PBE predicts that YInAl₂N₄ (space group Cm) has a volume of 11.5 Å³/atom.

PBEsol predicts that InP (space group I4/mcm) has a volume of 20.1 Å³/atom. As measured, InP (F-43m) has a volume of 25.27 Å³/atom (diffraction).

rev-vdW-DF2 predicts that MoReS₄ (space group P-6m2) has a volume of 17.6 Å³/atom.

PBE+D3(BJ) gives WMoTa₂S₈ (space group P3m1) (-1.5% biaxial strain in the (0001) plane) a volume of 17.6 Å³/atom.

LAK predicts that ZrTa₃Si₄ (space group Pm) has a volume of 16.0 Å³/atom.

r2SCAN predicts that Rh₂Sn (space group Pnma) has a volume of 15.8 Å³/atom. Experiment gives Rh2Sn (Pnma) a volume of 15.94 Å³/atom (diffraction).

PBEsol gives SnSi₂ (space group I-4m2) a volume of 24.4 Å³/atom.

PBEsol gives Pb3GeSi6 (space group R3m) a volume of 25.6 Å³/atom.

PET-MAD-S 1.6 (machine-learned potential) gives layered hexagonal AlN (space group P6₃/mmc) a volume of 9.8 Å³/atom. In the lab, AlN (P63mc) shows a volume of 10.43 Å³/atom (diffraction).

PET-OMat-S (machine-learned potential) predicts that SrSc2NbO6 (space group R32) (at 1.5 GPa) has a volume of 13.0 Å³/atom.

PBE predicts that PbCd₂F₆ (space group I4/mmm) (-1.5% biaxial strain in the (001) plane) has a volume of 14.7 Å³/atom.

MACE-MPA-0 (machine-learned potential) predicts that HfMoN₂ (space group P4/nmm) has a volume of 11.2 Å³/atom.